{"compound": "NbO10Ta2V", "space_group": "Pm", "system": "-1% equibiaxial strain in (100)", "method": "GGA-PBE", "energy relative to the unstrained structure [meV atom⁻¹]": 3.660, "mean in-plane stress (negative in compression) [GPa]": -3.991}
{"compound": "Li2VNbO6", "space_group": "Amm2", "method": "GGA-PBE", "remark": "without LO-TO splitting", "top zone-centre optical mode [cm-1]": 928}
{"compound": "O3P4Si3Y2", "space_group": "P-42_1m", "method": "GGA-PBE", "V/N [Å³/atom]": 18}
{"compound": "C3Cr4N", "space_group": "Pm-3m", "method": "r²SCAN+rVV10", "remark": "not the ground state", "calculated band gap E_g [eV]": 0.0}
{"compound": "Cu2Cd3P10", "space_group": "R3m", "system": "-1% uniaxial strain along [1-100]", "method": "PET-OMat-S (machine-learned potential)", "energy relative to the unstrained structure [meV atom⁻¹]": 0.648, "applied uniaxial stress (σ > 0 for tension) [GPa]": -1.076}
{"compound": "InN4Sc3", "space_group": "Pmm2", "method": "GGA-PBEsol", "V/N [Å³/atom]": 14}
{"compound": "S2Se3Sn5", "space_group": "R-3m", "system": "uniaxial strain ε = -2% along [100]", "method": "GGA-PBE", "unit-cell parameter a [angstrom]": 4.169, "unit-cell edge length c [angstrom]": 52.05, "volumetric mass density [g cm⁻³]": 5.619, "average distance from each atom to its closest neighbor [angstrom]": 2.951, "minimum first-shell distance around Se [angstrom]": 3.005, "first-shell Se bond distance (max.) [angstrom]": 3.017}
{"compound": "cubic Br3CsPb", "system": "+3% equibiaxial strain in (111)", "observed": "unstrained Br3CsPb (orthorhombic, Pnma): density = 4.86 g/cm³; unstrained Br3CsPb (perovskite, Pm-3m): a = 5.874 Å (high-temperature form)", "method": "GGA-PBEsol", "unit-cell parameter a [angstrom]": 5.909, "volumetric mass density [g cm⁻³]": 4.682, "average distance from each atom to its closest neighbor [angstrom]": 3.180, "minimum first-shell distance around Br [angstrom]": 2.954, "first-shell Br bond distance (max.) [angstrom]": 2.954, "ε_zz (z normal to the (111) plane) [%]": -3.977}
{"compound": "AgCo2Pd2Si5", "space_group": "P4mm", "method": "TPSS", "electronic density of states near the Fermi level (within about 0.2 eV) [states/eV per atom]": 0.500}
{"compound": "AuMnSb", "space_group": "P4/nmm", "method": "DFT-LDA", "remark": "doubtful: it includes the strain energy of another functional's geometry", "formation energy per atom [eV per atom]": 0.2}
{"compound": "N4Si2Zr", "space_group": "Pm", "method": "HSE06@PBE", "calculated band gap E_g [eV]": 3.4}
{"compound": "Mg2O3Zn", "space_group": "Immm", "system": "-2.4% (010) biaxial strain, out-of-plane dimension fixed", "method": "GGA-PBEsol", "average distance from each atom to its closest neighbor [angstrom]": 2.057, "minimum first-shell distance around Zn [angstrom]": 2.092, "first-shell Zn bond distance (max.) [angstrom]": 2.114}
{"compound": "BiHf2KO6", "space_group": "Pmm2", "system": "uniaxial strain ε = +3% along [100]", "method": "GGA-PBEsol", "unit-cell parameter a [angstrom]": 4.190, "b [angstrom]": 8.203, "unit-cell edge length c [angstrom]": 4.113, "volumetric mass density [g cm⁻³]": 8.235, "average distance from each atom to its closest neighbor [angstrom]": 2.146, "minimum first-shell distance around O [angstrom]": 1.988}
{"compound": "CuAu3", "space_group": "Pm-3m", "method": "DFT-LDA", "remark": "doubtful", "electronic density of states near the Fermi level (within about 0.2 eV) [states/eV per atom]": 0.322, "mean Fermi speed [10⁵ m/s]": 8.134}
{"compound": "Ta2O5", "space_group": "Cmmm", "observed": "Ta2O5 (Amm2): band gap = 4.0 eV (powder, diffuse reflectance)", "method": "HSEsol", "calculated lowest direct band-gap energy E_dir [eV]": 4.069}
{"compound": "BeHg3Mg3Te7", "space_group": "R3m", "method": "SevenNet-0 (machine-learned potential)", "compression modulus [GPa]": 35}
{"compound": "HgS2Zn", "space_group": "R3m", "system": "lattice fixed to that of HgZnSe2", "method": "DFT-LDA", "remark": "doubtful: the gap is so narrow that the bands may be crossed or inverted", "calculated band gap E_g [eV]": 0.0}
{"compound": "MoSi8Ti4W3", "space_group": "Pm", "method": "GGA-PBEsol", "V/N [Å³/atom]": 14}
{"compound": "RuFeTe2Se2", "space_group": "P2/m", "system": "+1% biaxial strain in the (100) plane", "method": "HSE06 hybrid DFT", "remark": "doubtful", "calculated band gap E_g [eV]": 0.7}
{"compound": "hexagonal GaP", "observed": "GaP (zincblende, F-43m): bulk modulus = 87.4 GPa (EXAFS)", "method": "GGA-PBEsol", "compression modulus [GPa]": 84}
{"compound": "rock-salt TiN", "space_group": "Fm-3m", "system": "+2% biaxial strain in the (110) plane", "observed": "unstrained TiN (Fm-3m): volume = 9.49 Å³/atom (diffraction)", "method": "r2SCAN meta-GGA", "V/N [Å³/atom]": 10}
{"compound": "Ga2AlN3", "space_group": "P3m1", "system": "+3% uniaxial strain along [11-20], other dimensions held", "method": "PW91", "harmonic mean of the directional hole effective masses [mₑ]": 0.450, "energy relative to the unstrained structure [meV atom⁻¹]": 10.64, "applied uniaxial stress (σ > 0 for tension) [GPa]": 9.607}
{"compound": "GaInO6Sc2", "space_group": "P-3m1", "method": "rSCAN", "electron band mass [mₑ]": 0.32}
{"compound": "AlGaInN3", "space_group": "P3m1", "system": "+1.5% equibiaxial strain in (0001)", "method": "GGA-PBEsol", "unit-cell parameter a [angstrom]": 3.317, "unit-cell edge length c [angstrom]": 15.92, "volumetric mass density [g cm⁻³]": 5.550, "average distance from each atom to its closest neighbor [angstrom]": 1.966, "minimum first-shell distance around N [angstrom]": 1.887, "first-shell N bond distance (max.) [angstrom]": 2.195}